Simulation summary

Crystal, Symmetry, Case, Method, Remark, Maximum zone-center phonon frequency (no LO-TO splitting) [cm⁻¹], experimental value
cubic titanium platinum silicide (TiPtSi), F-43m, -, PBEsol, without LO-TO splitting, 295, -
delta-tungsten carbide, -, -, PBEsol, without LO-TO splitting, 622, -
defect chalcopyrite cadmium gallium selenide, I-4, -, PET-OMAD-S (machine-learned potential), without LO-TO splitting, 249, "highest zone-centre phonon = 257 cm⁻¹ (single crystal, room-temperature Raman)"
NiAs-type PtSn, -, -, PET-OMAD-S (machine-learned potential), without LO-TO splitting, 187, -
tetragonal NiZn, -, -, PET-OMat-S (machine-learned potential), without LO-TO splitting, 251, -
hexagonal sodium strontium antimonide (NaSrSb), P-62m, -, PBEsol, without LO-TO splitting, 201, -
tetragonal calcium copper selenide (CaCuSe2), P4/mmm, -, LDA, without LO-TO splitting, 261, -
cubic potassium magnesium chloride, -, -, PBEsol, without LO-TO splitting, 292, -
tetragonal hafnium zirconium titanium nitride (HfZrTi2N4), P4/mmm, -, PBEsol, without LO-TO splitting, 635, -
tetragonal indium aluminum nitride (InAlN2), I-42d, -, PBEsol, without LO-TO splitting, 696, -
cubic Li-Hg compound LiHg, Pm-3m, at the lattice parameters of LiPb, PBEsol, without LO-TO splitting, 175, -
rhombohedral sodium hydrogen fluoride (NaHF2), R-3m, under 2 GPa pressure, PBEsol, without LO-TO splitting, 1780, "NaHF2 (R-3m) at ambient pressure: highest zone-centre phonon = 1500 cm⁻¹ (A2u, HF2 asymmetric stretch, broad band, vibrational and neutron spectroscopy)"
tetragonal magnesium cadmium telluride (MgCdTe2), P-4m2, -, PBEsol, without LO-TO splitting, 255, -
tetragonal Cd2HgSeTe2, I-4m2, -, PET-OMAD-S (machine-learned potential), without LO-TO splitting, 164, -
fluorite-type lutetium dihydride, Fm-3m, -, PET-OMAD-S (machine-learned potential), without LO-TO splitting, 1192, "highest zone-centre phonon = 1200 cm⁻¹ (powder, Raman spectroscopy)"
wurtzite aluminum nitride, P63mc, under 8 GPa pressure, PBEsol, without LO-TO splitting, 749, "AlN (F-43m): highest zone-centre phonon = 646 cm⁻¹ (film, infrared spectroscopic ellipsometry)"
trigonal tantalum hafnium carbide (TaHfC2), P-3m1, -, LDA, without LO-TO splitting, 657, -
KO3Br, R3m, -, PBEsol, without LO-TO splitting, 770, -
tetragonal Ti-Rh-Co-Al compound TiRhCoAl, P4mm, -, MACE-MPA-0 (machine-learned potential), without LO-TO splitting, 352, -
antiperovskite Sc3InN, -, -, PBEsol, without LO-TO splitting, 489, -
trigonal AlBNP, P3m1, +0.8% (0001) biaxial strain, PBEsol, without LO-TO splitting, 847, -
tetragonal Mo-W compound MoW2, I4/mmm, -, PET-OMAD-S (machine-learned potential), without LO-TO splitting, 248, -
trigonal zinc silicon nitride (ZnSiN2), P3m1, under 4.5 GPa pressure, PBEsol, without LO-TO splitting, 1020, -
Cu3Au-type NbIr3, -, -, PET-OMAD-S (machine-learned potential), without LO-TO splitting, 164, -